Simulation summary

According to PET-OMAD-S (machine-learned potential), ordered Cs0.75Na0.25I (Pm-3m) has an incompressibility of 11 GPa.
At the GGA-PBEsol level, CuAu-type NaBi shows a DOS within ~0.2 eV of EF of 0.352 states/eV per atom and an average electron speed at the Fermi level of 11.18 10⁵ m/s.
At the PBEsol0 level, RbN3 (P4/mmm) (+3% biaxial strain in the (100) plane) shows a calculated energy gap of 5.55 eV.
At the LDA level, CsLaS2 (R-3m) shows a calculated energy gap of 2.25 eV.
At the GGA-PBE level, alpha-molybdenum diboride (P6/mmm) shows a DOS within ~0.2 eV of EF of 0.503 states/eV per atom and an average electron speed at the Fermi level of 6.369 10⁵ m/s.
At the GGA-PBEsol level, KYTe2 (R-3m) shows a directional harmonic mean hole mass ⟨1/mh*⟩⁻¹ of 0.315 m_e.
At the r²SCAN level, B2 RuAl (Pm-3m) (+2.4% biaxial strain in the (001) plane) shows an electron-phonon resistivity at 300 K of 7.6 micro-ohm cm. Experimentally, unstrained RuAl (Pm-3m) has a resistivity of 14.3 μΩ cm (polycrystal, 300 K, van der Pauw).
According to PET-OMAD-S (machine-learned potential), GaAlSb2 (R-3m) has an incompressibility of 60 GPa.